First-principles data

1. LaRu₃Si₂ (P6/mmm), -2.4% biaxial strain in the (0001) plane: LDA (remark: doubtful) density of electronic states g(E) within roughly 0.2 eV on either side of the Fermi level 0.951 states/eV per atom
2. Zn₄SiIBr₃ (P4̄3m): PBE atomic volume 30.1 A^3/atom
3. Pb₃Hf₂SnO₉ (Pm): rSCAN (remark: doubtful) electron effective mass 0.36 mₑ
4. PbBi₂SnO₆ (R32), at 5 GPa: PBE0@PBE calculated minimum vertical band gap 2.291 eV
5. MgCdS₂ (R3̄m): GLLB-SC (remark: doubtful) directionally averaged hole effective mass (harmonic mean) 0.852 mₑ
6. Li₃PS₄ (I4̄2m), +1.5% biaxial strain in the (110) plane: PBE (remark: doubtful) electron effective mass 1.10 mₑ
7. As3N5 (Imm2), +2.4% biaxial strain in the (100) plane: PBEsol+D3(BJ) (remark: doubtful) directionally averaged hole effective mass (harmonic mean) 1.410 mₑ
8. Mg₂CdZnO₄ (Pm), -0.8% biaxial strain in the (001) plane: PBE distance from zinc to the furthest atom in its first coordination sphere 2.044 Å, strain perpendicular to the (001) plane 0.828 %
9. YBr₃ (C2/m): MACE-MPA-0+D3(BJ) (machine-learned potential) atomic volume 34.6 A^3/atom
10. cristobalite-type BAsO₄, +1% biaxial strain in the (110) plane: r2SCAN calculated minimum vertical band gap 5.549 eV
11. SrNiSnH (P4/nmm), -1.2% biaxial strain in the (100) plane: PET-OMat-S (machine-learned potential) total energy per atom referenced to zero strain 1.284 meV/atom, direction-averaged in-plane stress σ_ip (positive for tension) -0.832 GPa
12. MnNiSi (Pnma): PBEsol total magnetic moment per atom 0.90 μB/atom; vs measured: saturation moment per atom = 0.8733 μB (saturation magnetization)
13. K₂CuSbCl₆ (Fm3̄m): r2SCAN atomic volume 26.7 A^3/atom
14. Ba₂SnTiO₆ (Amm2): LAK calculated minimum vertical band gap 3.289 eV
15. FeCo₈Ni (P3m1): EAM (force field) (remark: without LO-TO splitting) ω_max(Γ) 317 1/cm
16. HfVS4 (P-4m2): MACE-MPA-0 (machine-learned potential) (remark: doubtful) formation enthalpy -0.89 eV/atom
17. W2Se3S, sheet, +2% uniaxial strain along a shortest lattice vector: HSE06@PBE CBM depth below vacuum 3.42 eV
18. zinc blende CdS, +1.5% uniaxial strain along [111], other dimensions held: PET-OMat-S (machine-learned potential) (remark: without LO-TO splitting) ω_max(Γ) 211 1/cm; vs measured: CdS (F-43m): highest zone-centre phonon = 246 cm⁻¹ (film, 4.1 nm, 100 K, in situ resonant Raman)
19. WMo₂GeSi₅ (Cm), -1.2% uniaxial strain along [010]: WC density of electronic states g(E) within roughly 0.2 eV on either side of the Fermi level 0.096 states/eV per atom
20. InGaO₃ (Cm): HSEsol calculated minimum vertical band gap 2.649 eV; vs measured: InGaO3 (β-Ga2O3 type, C2/m): band gap = 3.3 eV (approximate)
21. Tl₃AsSe₃ (R3m), +1% biaxial strain in the (10-10) plane: PBE calculated band gap E_g 0.94 eV; vs measured: unstrained Tl3AsSe3 (R3m): band gap = 1.3 eV
22. bronze-phase TiO₂, +0.75% biaxial strain in the (100) plane: GFN1-xTB (tight binding) atomic volume 10.7 A^3/atom; vs measured: unstrained TiO2 (P42/mnm): volume = 10.41 Å³/atom (diffraction)
23. Mn₂TlP₃ (P6̄m2), at 9 GPa: r2SCAN density of electronic states g(E) within roughly 0.2 eV on either side of the Fermi level 0.486 states/eV per atom, degree of spin polarisation around E_F -15.50 %, maximum atom-resolved spin moment 2.040 μ_B
24. B2 MnAu (Pm-3m), +3% biaxial strain in the (111) plane, other dimensions held: WC total magnetic moment per atom 0.00 μB/atom
25. VCoSi (Pnma), +1.12% shear strain between [001] and [010]: LDA calculated band gap E_g 0.00 eV
26. Pd₂GeSi (P2₁/m): PBE density of electronic states g(E) within roughly 0.2 eV on either side of the Fermi level 0.286 states/eV per atom
27. Ga5N2As3 (Imm2), at 6 GPa: r2SCAN distance from nitrogen to the furthest atom in its first coordination sphere 2.076 Å, relative volume change -5.520 %
28. TaNbMo₂S₈ (Imm2), -1% biaxial strain in the (010) plane: PBE+D3(BJ) atomic volume 17.7 A^3/atom
29. ZrVN₂ (P4/mmm), at 2.5 GPa: LDA total magnetic moment per atom 0.09 μB/atom
30. antifluorite K₂ReBr₆ (Fm3̄m), +2.4% biaxial strain in the (001) plane, other dimensions held: PBEsol (remark: not the ground state) total magnetic moment per atom 0.33 μB/atom
31. Pt₂Ge (Pnma), on the lattice of Co2Ge: PBE density of electronic states g(E) within roughly 0.4 eV on either side of the Fermi level 0.318 states/eV per atom
32. Sr₂ZrSnO₆ (P4/mmm): MACE-MPA-0 (machine-learned potential) atomic volume 14.3 A^3/atom